Relaxed structures from a DFT study of interstitial Si in GeO2 (P3121)

They can include metastable forms and reference structures, such as a clean host or a free molecule. Learned potentials proposed many of the starting structures, and made any amorphous part.

A periodic cell (Ge24O48Si, charge +2), relaxed in r2SCAN with forces of up to 0.21 eV/Å left:
73
Lattice="-4.9875 -8.6387 0 -9.9751 0 0 0 0 -11.3487" pbc="T T T"
Ge -5.247 -7.413 -10.923
O -1.886 -0.494 -10.93
O -8.979 -4.681 -10.815
O -6.462 -0.489 -10.813
Si -12.499 -5.82 -10.357
O -3.774 -4.815 -10.41
O -6.179 -3.191 -10.084
O -11.241 -3.085 -10.06
O -8.828 -7.347 -10.019
O -13.113 -7.241 -9.885
Ge -10.036 -4.227 -9.502
Ge -2.874 -0.078 -9.483
Ge -7.401 -0.154 -9.388
Ge -5.11 -4.336 -9.321
O -11.297 -5.57 -9.101
O -6.16 -5.72 -9.006
O -3.872 -1.415 -8.964
O -8.678 -1.276 -8.971
O -6.789 -8.297 -8.138
O -11.438 -8.323 -7.979
O -9.229 -3.873 -8.003
O -4.32 -3.913 -7.822
Ge -6.155 -6.756 -7.552
Ge -11.095 -6.67 -7.524
Ge -8.58 -2.298 -7.509
Ge -3.643 -2.33 -7.453
O -9.394 -6.623 -7.192
O -4.477 -6.982 -7.051
O -1.942 -2.577 -7.093
O -6.89 -2.449 -7.076
O -12.009 -5.903 -6.26
O -6.942 -5.951 -6.2
O -9.429 -1.583 -6.158
O -4.439 -1.521 -6.107
Ge -3.692 -6.182 -5.68
Ge -8.616 -6.108 -5.674
Ge -1.131 -1.854 -5.696
Ge -6.121 -1.765 -5.626
O -1.828 -0.285 -5.313
O -4.28 -4.594 -5.223
O -9.24 -4.558 -5.145
O -6.753 -0.198 -5.125
O -8.915 -7.285 -4.394
O -11.302 -2.87 -4.27
O -6.358 -2.891 -4.289
O -13.816 -7.164 -4.213
Ge -7.867 -8.622 -3.924
Ge -5.313 -4.228 -3.841
Ge -12.752 -8.485 -3.712
Ge -10.257 -4.184 -3.741
O -6.374 -5.571 -3.385
O -3.865 -1.334 -3.369
O -8.782 -1.207 -3.264
O -11.322 -5.501 -3.243
O -6.819 -8.275 -2.548
O -4.304 -3.968 -2.418
O -11.795 -8.104 -2.274
O -9.23 -3.846 -2.346
Ge -6.048 -6.756 -2.143
Ge -3.554 -2.43 -2.023
Ge -11.074 -6.561 -1.863
Ge -8.56 -2.285 -1.891
O -1.874 -2.708 -1.554
O -9.371 -6.844 -1.498
O -6.885 -2.581 -1.45
O -4.56 -7.13 -1.278
O -6.825 -6.254 -0.535
O -4.268 -1.837 -0.516
O -9.435 -1.628 -0.477
O -11.663 -5.809 -0.361
Ge -8.536 -6.289 -0.061
Ge -5.943 -2.056 -0.066
Ge -11.116 -2.019 -0.119

A periodic cell (Ge54O108Si, charge +2), relaxed in r2SCAN:
163
Lattice="7.4813 -4.3193 -11.3487 0 8.6387 -11.3487 7.4813 4.3193 11.3487" pbc="T T T"
O 8.013 2.634 -17.567
Ge 6.34 2.372 -17.079
O 5.698 3.944 -16.62
O 6.179 1.328 -15.662
O 8.66 5.613 -15.665
O 3.682 5.63 -15.621
Ge 7.244 0.021 -15.175
Ge 4.727 4.285 -15.181
Ge 9.695 4.274 -15.177
O 8.664 2.931 -14.697
O 11.123 7.218 -14.729
O 6.204 7.262 -14.673
O 5.787 4.607 -13.802
O 10.693 4.612 -13.761
O 8.23 0.318 -13.744
Ge 8.918 1.879 -13.303
Ge 6.467 6.155 -13.325
Ge 11.323 6.186 -13.303
O 5.618 1.655 -12.779
O 8.14 5.937 -12.83
O 3.076 5.993 -12.799
O 5.674 6.774 -11.875
O 10.563 6.887 -11.87
O 8.151 2.517 -11.845
Ge 6.47 2.302 -11.376
Ge 4.008 6.532 -11.409
Ge 8.887 6.626 -11.381
Ge 7.195 -3.136 -10.869
O 10.73 3.902 -10.877
O 13.096 8.087 -10.919
O 8.253 8.191 -10.884
O 5.882 3.847 -10.795
O 3.486 8.12 -10.85
O 8.713 -0.539 -10.408
O 6.32 1.133 -10.059
O 11.218 1.243 -10.076
O 3.733 5.485 -10.017
O 13.657 5.531 -9.984
O 8.666 5.566 -9.985
Ge 9.697 4.236 -9.481
Ge 12.107 8.501 -9.472
Ge 7.239 8.559 -9.487
Ge 4.796 4.201 -9.449
Ge 2.569 8.423 -9.404
Ge 7.384 -0.027 -9.322
O 6.305 -1.391 -8.99
O 3.756 2.86 -8.99
O 8.667 2.895 -8.976
O 6.192 7.234 -8.998
O 11.087 7.18 -8.979
O 1.291 7.316 -8.974
O 10.698 4.578 -8.06
O 13.194 8.935 -8.143
O 8.219 8.973 -8.074
O 5.721 4.636 -8.01
O 3.536 8.892 -8.009
O 8.219 0.374 -7.841
Ge 6.315 -2.467 -7.567
Ge 11.317 6.143 -7.555
Ge 1.381 6.216 -7.567
Ge 6.378 6.207 -7.571
Ge 3.917 1.86 -7.542
Ge 8.873 1.973 -7.48
O 8.004 -2.698 -7.107
O 5.604 1.692 -7.071
O 10.569 1.732 -7.091
O 3.067 6.029 -7.109
O 8.052 5.985 -7.077
O 13.015 5.966 -7.126
O 10.468 -1.661 -6.3
O 5.516 -1.711 -6.2
O 3.099 2.585 -6.153
O 10.538 6.888 -6.164
O 5.566 6.955 -6.189
O 13.057 2.634 -6.141
O 8.058 2.692 -6.098
Ge 8.813 -1.967 -5.715
Ge 3.848 -1.93 -5.659
Ge 1.427 2.384 -5.654
Ge 11.373 2.404 -5.67
Ge 3.897 6.713 -5.702
Ge 8.859 6.688 -5.672
Ge 6.377 2.4 -5.642
O 8.23 -0.396 -5.204
O 0.782 3.965 -5.22
O 5.721 3.954 -5.158
O 10.759 3.971 -5.173
O 3.234 8.28 -5.235
O 8.267 8.277 -5.202
O 3.286 -0.349 -5.116
O 6.178 9.964 -4.378
O 6.175 1.308 -4.269
O 11.122 1.3 -4.314
O 8.676 5.647 -4.256
O 3.688 5.673 -4.29
O 1.222 1.376 -4.212
Ge 12.132 -0.067 -3.87
Ge 7.223 -0.025 -3.802
Ge 9.734 4.328 -3.775
Ge 4.735 4.364 -3.755
Ge 7.233 8.661 -3.824
Ge 2.279 0.051 -3.715
O 13.653 3.006 -3.362
O 8.691 2.986 -3.307
O 6.205 7.327 -3.315
O 11.194 7.263 -3.32
O 8.701 11.678 -3.268
O 3.669 3.068 -3.204
O 13.173 0.288 -2.496
O 8.265 0.325 -2.421
O 5.775 4.717 -2.372
O 10.76 4.661 -2.372
O 8.209 9.041 -2.401
O 3.222 0.458 -2.274
Ge 13.886 1.838 -2.091
Ge 8.919 1.887 -1.953
Ge 11.423 6.226 -1.91
Ge 6.442 6.279 -1.914
Ge 8.878 10.584 -1.897
Ge 3.943 1.998 -1.838
O 10.607 1.665 -1.488
O 3.121 5.975 -1.489
O 5.528 10.223 -1.506
O 5.634 1.724 -1.437
O 8.108 6.025 -1.416
O 0.408 1.466 -1.214
O 13.088 2.34 -0.509
O 8.171 2.533 -0.486
O 10.626 6.926 -0.495
O 5.603 6.952 -0.501
O 7.992 11.248 -0.501
O 3.293 2.759 -0.366
Ge 3.913 6.702 -0.091
Ge 6.327 10.845 -0.074
Ge 6.496 2.324 -0.018
Ge 11.36 2.3 -0.033
Ge 8.955 6.676 -0.009
O 5.956 3.923 0.518
O 10.857 3.891 0.504
O 8.312 8.235 0.5
Si 2.476 2.763 0.994
O 6.194 1.25 1.348
O 11.142 1.233 1.358
O 8.766 5.596 1.375
O 1.856 1.351 1.471
Ge 4.919 4.408 1.826
Ge 9.8 4.268 1.88
Ge 7.257 8.553 1.874
O 3.676 3.028 2.234
O 8.727 2.941 2.326
O 6.238 7.202 2.37
O 10.765 4.607 3.324
O 5.719 4.668 3.348
O 8.223 8.978 3.289
Ge 8.884 1.897 3.742
Ge 3.914 1.899 3.788
Ge 6.41 6.235 3.839
O 5.611 1.874 4.138
O 10.547 1.676 4.272
O 8.076 5.971 4.313
O 8.093 2.641 5.142
Ge 6.423 2.431 5.622
O 5.704 3.962 6.09

A periodic cell (Ge24O48Si, charge +4), relaxed in r2SCAN with forces of up to 0.25 eV/Å left:
73
Lattice="-4.9875 -8.6387 0 -9.9751 0 0 0 0 -11.3487" pbc="T T T"
Ge -5.391 -7.176 -10.793
O -9.103 -4.774 -10.778
O -6.542 -0.527 -10.75
O -3.778 -4.889 -10.6
O -1.318 -0.185 -10.588
Si -12.596 -5.998 -10.47
O -6.176 -3.29 -10.186
O -11.229 -2.993 -10.086
O -8.778 -7.458 -10.017
O -13.503 -7.374 -10.036
Ge -5.038 -4.37 -9.464
Ge -10.197 -4.291 -9.498
Ge -7.642 -0.282 -9.433
Ge -2.815 -0.109 -9.37
O -5.809 -6.094 -9.272
O -11.487 -5.665 -9.162
O -3.716 -1.551 -9.031
O -8.869 -1.426 -8.982
O -11.76 -8.305 -8.04
O -6.811 -8.343 -7.98
O -9.374 -3.997 -7.992
O -4.362 -4.017 -7.906
Ge -6.115 -6.825 -7.475
Ge -11.251 -6.728 -7.516
Ge -8.71 -2.423 -7.484
Ge -3.662 -2.437 -7.458
O -9.536 -6.743 -7.233
O -6.997 -2.524 -7.115
O -1.99 -2.664 -7.01
O -4.471 -6.95 -6.938
O -7.065 -5.767 -6.478
O -12.032 -5.879 -6.219
O -9.5 -1.616 -6.157
O -4.526 -1.549 -6.223
Ge -8.701 -6.048 -5.815
Ge -6.2 -1.786 -5.705
Ge -3.688 -6.117 -5.561
Ge -1.187 -1.874 -5.633
O -1.813 -0.256 -5.31
O -9.287 -4.502 -5.23
O -4.286 -4.517 -5.186
O -6.819 -0.192 -5.246
O -8.815 -7.131 -4.426
O -6.337 -2.811 -4.271
O -11.325 -2.866 -4.186
O -13.803 -7.128 -4.11
Ge -7.82 -8.491 -3.929
Ge -12.741 -8.519 -3.775
Ge -10.232 -4.182 -3.754
Ge -5.203 -4.045 -3.744
O -8.775 -1.226 -3.294
O -3.831 -1.169 -3.328
O -11.274 -5.518 -3.244
O -6.234 -5.408 -3.232
O -6.743 -8.159 -2.554
O -11.727 -8.194 -2.359
O -9.196 -3.858 -2.354
O -4.12 -3.781 -2.377
Ge -5.982 -6.677 -2.094
Ge -8.444 -2.318 -1.958
Ge -3.458 -2.204 -1.952
Ge -11.009 -6.659 -1.944
O -9.301 -6.904 -1.526
O -6.759 -2.6 -1.521
O -1.757 -2.269 -1.475
O -4.591 -7.098 -1.035
O -6.826 -6.301 -0.402
O -11.65 -6.086 -0.376
O -4.239 -1.672 -0.445
O -9.162 -1.639 -0.445
Ge -5.921 -2.029 -0.088
Ge -8.605 -6.347 -0.031
Ge -10.84 -1.864 -0.042

A periodic cell (Ge54O108Si), relaxed in r2SCAN:
163
Lattice="7.4813 -4.3193 -11.3487 0 8.6387 -11.3487 7.4813 4.3193 11.3487" pbc="T T T"
O 8.048 2.563 -17.482
Ge 6.365 2.376 -17.003
O 5.727 3.942 -16.518
O 6.154 1.292 -15.623
O 3.636 5.619 -15.584
O 8.581 5.72 -15.626
Ge 9.608 4.375 -15.167
Ge 7.233 -0.011 -15.143
Ge 4.722 4.317 -15.112
O 8.405 3.154 -14.72
O 6.16 7.346 -14.594
O 11.147 7.38 -14.592
O 8.25 0.423 -13.762
O 10.636 4.756 -13.787
O 5.706 4.711 -13.703
Ge 8.756 2.062 -13.38
Ge 11.359 6.254 -13.259
Ge 6.323 6.279 -13.195
O 5.579 1.681 -12.706
O 3.041 6.017 -12.734
O 7.996 5.987 -12.723
O 8.073 2.586 -11.829
O 10.567 6.836 -11.794
O 5.499 6.97 -11.792
Ge 6.392 2.41 -11.318
Ge 8.892 6.59 -11.332
Ge 3.817 6.727 -11.314
Ge 8.5 -2.044 -11.07
O 5.76 3.993 -10.878
O 13.151 8.195 -10.865
O 7.927 -0.42 -10.762
O 10.85 3.623 -10.771
O 3.099 8.249 -10.828
O 8.317 8.157 -10.79
O 8.746 5.453 -9.989
O 8.171 -3.278 -9.865
O 3.664 5.635 -9.933
O 13.655 5.583 -9.941
O 6.141 1.46 -9.843
Ge 9.807 4.158 -9.464
Ge 4.728 4.319 -9.476
Ge 7.275 8.507 -9.411
Ge 2.079 8.647 -9.438
Ge 12.186 8.573 -9.438
Ge 7.058 0.061 -9.308
O 8.768 2.835 -8.951
O 3.704 2.961 -9.017
O 6.249 7.161 -8.953
O 1.152 7.242 -8.933
O 11.148 7.239 -8.95
O 5.993 -1.252 -8.825
O 10.785 4.592 -8.058
O 3.137 9.195 -8.143
O 8.203 0.318 -7.98
O 5.712 4.612 -8.035
O 8.246 8.948 -8.008
O 13.182 8.977 -8.036
Ge 3.928 1.937 -7.598
Ge 11.366 6.18 -7.555
Ge 6.298 -2.411 -7.518
Ge 8.899 1.857 -7.494
Ge 1.382 6.202 -7.545
Ge 6.369 6.156 -7.508
O 7.999 -2.574 -7.094
O 5.6 1.665 -7.086
O 13.045 5.998 -7.069
O 3.083 6.071 -7.13
O 10.607 1.632 -7.007
O 8.043 5.919 -7.023
O 3.161 2.719 -6.212
O 10.54 6.875 -6.157
O 5.551 6.958 -6.159
O 5.53 -1.772 -6.063
O 8.123 2.604 -6.12
O 13.114 2.732 -6.086
O 10.504 -1.718 -6.049
Ge 8.8 -1.878 -5.678
Ge 6.425 2.382 -5.696
Ge 8.87 6.664 -5.651
Ge 3.859 6.751 -5.704
Ge 3.838 -1.937 -5.617
Ge 1.532 2.44 -5.619
Ge 11.454 2.42 -5.617
O 5.927 4.028 -5.306
O 8.163 -0.313 -5.193
O 10.704 3.949 -5.193
O 0.805 3.981 -5.173
O 8.23 8.235 -5.191
O 3.167 8.277 -5.189
O 3.238 -0.356 -5.14
O 3.673 5.583 -4.401
O 6.214 1.375 -4.268
O 6.147 9.93 -4.299
O 1.274 1.412 -4.211
O 11.232 1.372 -4.222
O 8.698 5.647 -4.216
Ge 4.799 4.312 -3.98
Ge 9.739 4.308 -3.751
Ge 7.218 8.63 -3.797
Ge 7.213 0.026 -3.737
Ge 12.243 0.008 -3.749
Ge 2.282 0.055 -3.707
O 3.92 2.829 -3.658
O 13.667 2.998 -3.262
O 6.192 7.292 -3.275
O 11.197 7.276 -3.278
O 8.688 2.995 -3.243
O 8.684 11.702 -3.24
O 5.699 4.636 -2.481
O 8.33 0.331 -2.399
O 13.288 0.349 -2.367
O 10.789 4.65 -2.373
O 8.243 9.017 -2.416
O 3.297 0.468 -2.339
Ge 4.115 2.029 -2.069
Ge 8.91 1.905 -1.873
Ge 13.871 1.929 -1.877
Ge 6.413 6.16 -1.943
Ge 11.391 6.228 -1.873
O 3.023 6.529 -1.921
Ge 8.855 10.581 -1.889
O 5.761 1.395 -1.584
O 10.584 1.681 -1.389
O 0.592 1.784 -1.36
O 8.071 5.926 -1.409
O 5.545 10.279 -1.421
O 5.527 6.65 -0.493
O 10.539 6.905 -0.483
O 8.016 11.219 -0.472
O 13.058 2.533 -0.426
O 8.069 2.555 -0.446
Ge 3.783 6.506 -0.333
Si 3.794 3.378 -0.172
Ge 6.409 2.086 -0.089
Ge 11.373 2.336 0.047
O 3.172 4.854 0.01
Ge 8.868 6.647 0.002
Ge 6.346 10.963 0.005
O 5.335 3.442 0.36
O 2.77 2.306 0.468
O 10.753 3.91 0.529
O 8.185 8.203 0.457
O 6.211 1.14 1.376
O 11.141 1.267 1.429
O 8.68 5.596 1.407
Ge 9.733 4.284 1.926
Ge 7.245 8.595 1.904
O 8.688 2.955 2.408
Ge 4.29 5.06 2.516
O 6.251 7.274 2.482
O 3.58 3.405 2.684
O 10.747 4.685 3.317
O 8.292 8.943 3.286
O 5.781 4.739 3.527
Ge 8.852 1.896 3.809
Ge 3.805 2.081 3.794
Ge 6.52 6.274 3.919
O 5.468 1.699 4.265
O 10.527 1.699 4.309
O 8.196 6.027 4.348
O 8.011 2.573 5.202
Ge 6.322 2.368 5.652
O 5.753 3.941 6.202

A periodic cell (Ge54O108Si, charge +1, atomic moments summing to 0.8 μB), relaxed in r2SCAN:
163
Lattice="7.4813 -4.3193 -11.3487 0 8.6387 -11.3487 7.4813 4.3193 11.3487" pbc="T T T"
O 7.936 5.932 -18.281
O 8.015 2.56 -17.54
Ge 6.344 2.371 -17.022
O 5.742 3.958 -16.546
O 6.192 1.338 -15.594
O 3.665 5.643 -15.587
O 8.609 5.574 -15.518
Ge 7.25 0.015 -15.13
Ge 4.733 4.317 -15.136
Ge 9.711 4.274 -15.082
O 11.015 7.257 -14.669
O 8.691 2.92 -14.621
O 6.16 7.309 -14.637
O 8.253 0.3 -13.704
O 5.752 4.667 -13.735
O 10.727 4.667 -13.689
Ge 6.387 6.235 -13.253
Ge 8.941 1.856 -13.241
Ge 11.265 6.278 -13.213
O 5.573 1.639 -12.765
O 3.044 5.968 -12.728
O 8.059 6.031 -12.747
O 8.122 2.497 -11.816
O 5.565 6.893 -11.836
O 10.482 7.05 -11.832
Ge 6.448 2.248 -11.36
Ge 11.389 2.674 -11.438
Ge 3.912 6.603 -11.324
Ge 8.809 6.771 -11.327
O 10.592 4.182 -10.977
O 8.14 8.333 -10.879
Ge 7.222 -3.077 -10.837
O 5.853 3.788 -10.779
O 3.257 8.127 -10.731
O 13.353 8.25 -10.733
O 8.735 -0.758 -10.23
O 6.335 1.017 -10.1
O 3.767 5.51 -9.954
O 11.323 1.808 -9.923
O 13.637 5.532 -9.91
O 8.598 5.735 -9.909
O 8.391 -3.627 -9.661
Ge 9.635 4.37 -9.494
Ge 7.132 8.707 -9.475
Ge 4.804 4.204 -9.425
Ge 12.127 8.613 -9.413
Ge 7.4 -0.08 -9.27
Ge 2.206 8.194 -9.32
O 8.603 3.023 -8.994
O 1.31 6.706 -9.004
O 11.168 7.213 -9.03
O 6.087 7.378 -8.968
O 6.313 -1.439 -8.923
O 3.725 2.905 -8.933
O 10.644 4.668 -8.066
O 8.182 9.012 -8.083
O 5.79 4.678 -8.042
O 13.081 8.985 -7.984
O 8.14 0.488 -7.798
O 3.062 8.372 -7.753
Ge 11.31 6.213 -7.558
Ge 6.323 6.293 -7.586
Ge 3.84 1.873 -7.505
Ge 8.786 2.103 -7.494
Ge 6.288 -2.442 -7.449
Ge 1.376 5.925 -7.421
Ge 3.638 10.01 -7.403
O 10.456 1.804 -7.072
O 12.977 5.983 -7.055
O 7.997 6.092 -7.08
O 5.366 10.11 -7.114
O 5.527 1.723 -7.028
O 3.008 5.661 -6.83
O 10.434 -1.897 -6.167
O 12.994 2.608 -6.204
O 5.47 6.944 -6.186
O 10.5 6.999 -6.206
O 5.435 -1.634 -6.148
O 2.95 2.513 -6.131
O 7.957 2.821 -6.116
Ge 1.266 2.308 -5.665
Ge 11.327 2.44 -5.681
Ge 8.828 6.779 -5.687
Ge 8.781 -1.996 -5.557
Ge 3.771 -1.903 -5.62
Ge 6.303 2.457 -5.621
Ge 3.838 6.638 -5.612
O 0.742 3.927 -5.19
O 10.745 4.019 -5.164
O 8.237 8.366 -5.201
O 8.245 -0.389 -5.107
O 3.168 -0.333 -5.111
O 5.568 3.964 -5.109
O 3.236 8.241 -5.142
O 11.072 1.35 -4.309
O 6.151 1.353 -4.251
O 8.672 5.722 -4.279
O 6.106 9.995 -4.294
O 1.133 1.371 -4.156
O 3.698 5.739 -4.097
Ge 12.028 -0.067 -3.902
Ge 7.184 0.024 -3.754
Ge 9.694 4.379 -3.788
Ge 7.193 8.694 -3.814
Ge 2.215 0.063 -3.674
Ge 4.686 4.363 -3.632
O 13.665 2.989 -3.355
O 6.232 7.291 -3.38
O 8.637 3.045 -3.327
O 11.197 7.286 -3.306
O 8.677 11.658 -3.231
O 3.605 3.097 -3.06
O 13.099 0.28 -2.541
O 8.176 0.417 -2.354
O 10.69 4.7 -2.361
O 8.144 9.046 -2.363
O 3.241 0.419 -2.282
O 5.795 4.741 -2.314
Ge 13.801 1.814 -2.081
Ge 8.807 1.997 -1.918
Ge 11.383 6.249 -1.888
Ge 6.406 6.34 -1.902
Ge 8.86 10.569 -1.86
Ge 3.886 1.963 -1.739
O 10.487 1.708 -1.46
O 3.126 6.013 -1.351
O 8.065 6.081 -1.374
O 5.469 10.402 -1.375
O 5.592 1.8 -1.349
O 0.316 1.339 -1.201
O 12.989 2.47 -0.597
O 5.566 7.236 -0.624
O 8.086 2.729 -0.485
O 10.591 6.969 -0.482
O 8.014 11.247 -0.451
O 3.073 2.491 -0.277
Ge 11.297 2.378 -0.06
Ge 6.41 2.566 0.034
Ge 8.919 6.734 0.024
Ge 6.369 10.893 0.043
O 10.789 3.955 0.502
O 5.828 4.165 0.475
O 8.302 8.298 0.557
Si 2.798 3.024 1.208
O 11.16 1.302 1.344
O 6.177 1.477 1.417
O 8.75 5.669 1.423
Ge 4.551 4.519 1.709
Ge 9.747 4.305 1.896
Ge 7.235 8.528 1.948
O 3.132 1.922 2.333
O 8.686 2.977 2.337
O 6.226 7.142 2.313
O 5.474 4.631 3.243
O 10.749 4.61 3.32
O 8.098 8.717 3.482
Ge 8.773 1.949 3.772
Ge 6.27 6.12 3.758
O 10.423 1.716 4.339
O 7.909 5.809 4.361
O 7.833 2.653 5.085
Ge 6.179 2.316 5.571
O 5.484 3.873 6.006

A periodic cell (Ge24O48Si, charge +3, net moment 1 μB), relaxed in HSE06 with forces of up to 0.18 eV/Å left:
73
Lattice="-4.9875 -8.6387 0 -9.9751 0 0 0 0 -11.3487" pbc="T T T"
Ge -5.415 -7.272 -10.832
O -9.046 -4.796 -10.752
O -1.609 -0.387 -10.76
O -6.519 -0.542 -10.738
O -3.719 -4.807 -10.463
Si -12.531 -5.905 -10.413
O -6.121 -3.265 -10.176
O -11.21 -3.07 -10.115
O -8.801 -7.461 -10.031
O -13.289 -7.294 -9.972
Ge -10.12 -4.265 -9.511
Ge -5.034 -4.328 -9.398
Ge -7.526 -0.178 -9.404
Ge -2.828 -0.105 -9.42
O -5.914 -5.871 -9.139
O -11.369 -5.629 -9.138
O -3.754 -1.471 -8.965
O -8.748 -1.304 -8.953
O -6.785 -8.248 -8.113
O -9.306 -3.886 -8.051
O -11.603 -8.279 -8.03
O -4.37 -3.913 -7.873
Ge -11.183 -6.691 -7.525
Ge -6.129 -6.745 -7.549
Ge -8.658 -2.338 -7.521
Ge -3.665 -2.373 -7.445
O -9.507 -6.658 -7.19
O -6.995 -2.488 -7.065
O -4.528 -6.974 -6.954
O -2.011 -2.62 -7.02
O -7.044 -5.851 -6.393
O -12.066 -5.923 -6.279
O -9.504 -1.639 -6.197
O -4.527 -1.567 -6.182
Ge -8.655 -6.091 -5.757
Ge -1.162 -1.898 -5.671
Ge -6.175 -1.817 -5.666
Ge -3.696 -6.191 -5.626
O -1.822 -0.334 -5.297
O -9.258 -4.584 -5.167
O -4.287 -4.628 -5.18
O -6.774 -0.264 -5.152
O -8.79 -7.223 -4.444
O -11.257 -2.894 -4.254
O -6.299 -2.897 -4.303
O -13.743 -7.176 -4.19
Ge -7.807 -8.561 -3.938
Ge -10.209 -4.186 -3.752
Ge -5.227 -4.155 -3.794
Ge -12.707 -8.51 -3.739
O -6.252 -5.477 -3.254
O -3.808 -1.209 -3.325
O -11.243 -5.483 -3.212
O -8.728 -1.189 -3.243
O -6.756 -8.181 -2.588
O -9.19 -3.813 -2.386
O -4.209 -3.817 -2.429
O -11.746 -8.094 -2.338
Ge -6.045 -6.706 -2.099
Ge -3.537 -2.282 -1.985
Ge -11.038 -6.587 -1.9
Ge -8.509 -2.286 -1.919
O -9.36 -6.855 -1.474
O -1.874 -2.479 -1.497
O -6.86 -2.553 -1.446
O -4.647 -7.082 -1.091
O -9.346 -1.657 -0.492
O -4.306 -1.725 -0.514
O -6.871 -6.336 -0.449
O -11.667 -5.94 -0.38
Ge -10.998 -1.965 -0.098
Ge -5.951 -2.036 -0.067
Ge -8.606 -6.358 -0.012

A periodic cell (Ge24O48Si, charge +2), relaxed in HSE06 with forces of up to 0.14 eV/Å left:
73
Lattice="-4.9875 -8.6387 0 -9.9751 0 0 0 0 -11.3487" pbc="T T T"
Ge -5.245 -7.389 -10.938
O -1.869 -0.525 -10.889
O -8.999 -4.738 -10.781
O -6.461 -0.534 -10.765
Si -12.488 -5.832 -10.353
O -3.76 -4.831 -10.362
O -6.126 -3.22 -10.114
O -11.216 -3.107 -10.105
O -8.793 -7.383 -10.038
O -13.083 -7.258 -9.903
Ge -10.045 -4.227 -9.517
Ge -2.842 -0.075 -9.472
Ge -7.387 -0.146 -9.379
Ge -5.094 -4.33 -9.31
O -11.283 -5.576 -9.109
O -6.134 -5.682 -8.962
O -3.829 -1.377 -8.927
O -8.643 -1.245 -8.942
O -6.787 -8.244 -8.154
O -9.248 -3.824 -8.056
O -11.443 -8.285 -8
O -4.332 -3.859 -7.843
Ge -6.155 -6.736 -7.554
Ge -11.105 -6.661 -7.535
Ge -8.599 -2.284 -7.523
Ge -3.652 -2.311 -7.45
O -9.437 -6.591 -7.177
O -1.984 -2.566 -7.061
O -4.514 -6.976 -7.029
O -6.947 -2.451 -7.041
O -12.044 -5.938 -6.302
O -6.981 -5.986 -6.224
O -9.475 -1.615 -6.197
O -4.484 -1.556 -6.129
Ge -3.69 -6.218 -5.689
Ge -8.625 -6.133 -5.685
Ge -1.14 -1.882 -5.696
Ge -6.135 -1.805 -5.627
O -1.828 -0.344 -5.283
O -4.279 -4.661 -5.215
O -9.223 -4.616 -5.114
O -6.735 -0.266 -5.085
O -8.877 -7.314 -4.433
O -13.748 -7.2 -4.254
O -11.247 -2.904 -4.298
O -6.304 -2.933 -4.315
Ge -7.85 -8.625 -3.932
Ge -5.271 -4.242 -3.851
Ge -12.714 -8.491 -3.708
Ge -10.22 -4.188 -3.744
O -6.321 -5.552 -3.365
O -3.827 -1.307 -3.349
O -11.267 -5.475 -3.213
O -8.731 -1.181 -3.227
O -6.834 -8.22 -2.578
O -4.279 -3.92 -2.461
O -9.224 -3.798 -2.371
O -11.791 -8.047 -2.292
Ge -6.097 -6.727 -2.138
Ge -3.574 -2.4 -2.021
Ge -11.077 -6.535 -1.858
Ge -8.572 -2.265 -1.884
O -9.407 -6.82 -1.452
O -1.92 -2.655 -1.531
O -6.932 -2.555 -1.401
O -4.628 -7.097 -1.282
O -4.324 -1.831 -0.553
O -6.871 -6.259 -0.55
O -9.474 -1.633 -0.506
O -11.697 -5.806 -0.374
Ge -5.96 -2.066 -0.057
Ge -11.127 -2.02 -0.12
Ge -8.551 -6.31 -0.042

A periodic cell (Ge24O48Si, charge +3, net moment 1 μB), relaxed in DD-RSH-CAM with forces of up to 0.14 eV/Å left:
73
Lattice="-4.9875 -8.6387 0 -9.9751 0 0 0 0 -11.3487" pbc="T T T"
Ge -8.623 -6.396 -11.333
Ge -5.453 -7.303 -10.838
O -9.054 -4.866 -10.705
O -6.522 -0.608 -10.683
O -1.585 -0.402 -10.719
Si -12.513 -5.932 -10.403
O -3.692 -4.85 -10.43
O -6.044 -3.304 -10.224
O -11.167 -3.089 -10.171
O -8.776 -7.517 -10.046
O -13.251 -7.317 -9.995
Ge -10.118 -4.264 -9.521
Ge -4.998 -4.355 -9.412
Ge -7.515 -0.165 -9.391
Ge -2.802 -0.118 -9.403
O -11.361 -5.616 -9.153
O -5.885 -5.863 -9.136
O -3.687 -1.478 -8.936
O -8.713 -1.272 -8.911
O -11.598 -8.223 -8.054
O -6.792 -8.192 -8.131
O -9.338 -3.826 -8.086
O -4.386 -3.886 -7.902
Ge -6.134 -6.709 -7.568
Ge -11.187 -6.658 -7.548
Ge -8.677 -2.323 -7.519
Ge -3.679 -2.384 -7.443
O -9.544 -6.591 -7.186
O -2.06 -2.624 -6.971
O -7.052 -2.481 -7.019
O -4.569 -6.943 -6.939
O -7.082 -5.86 -6.439
O -12.115 -5.926 -6.345
O -9.559 -1.667 -6.227
O -4.576 -1.61 -6.219
Ge -8.659 -6.086 -5.777
Ge -6.186 -1.853 -5.658
Ge -1.18 -1.921 -5.664
Ge -3.699 -6.205 -5.643
O -1.835 -0.388 -5.272
O -4.311 -4.689 -5.155
O -9.255 -4.62 -5.137
O -6.752 -0.324 -5.118
O -8.751 -7.234 -4.507
O -11.214 -2.914 -4.27
O -6.261 -2.935 -4.325
O -13.669 -7.197 -4.244
Ge -7.806 -8.551 -3.955
Ge -5.206 -4.167 -3.787
Ge -12.664 -8.502 -3.744
Ge -10.183 -4.181 -3.749
O -3.792 -1.164 -3.313
O -11.182 -5.454 -3.163
O -6.193 -5.45 -3.167
O -8.671 -1.147 -3.206
O -6.787 -8.128 -2.625
O -4.181 -3.755 -2.478
O -11.729 -8.037 -2.369
O -9.186 -3.747 -2.416
Ge -6.077 -6.708 -2.062
Ge -3.557 -2.238 -1.998
Ge -11.028 -6.565 -1.883
Ge -8.515 -2.255 -1.915
O -1.923 -2.396 -1.48
O -9.38 -6.835 -1.437
O -6.906 -2.529 -1.4
O -4.705 -7.116 -1.065
O -4.358 -1.719 -0.561
O -9.389 -1.662 -0.523
O -6.906 -6.407 -0.425
O -11.675 -5.967 -0.375
Ge -5.958 -2.052 -0.062
Ge -11.013 -1.952 -0.108
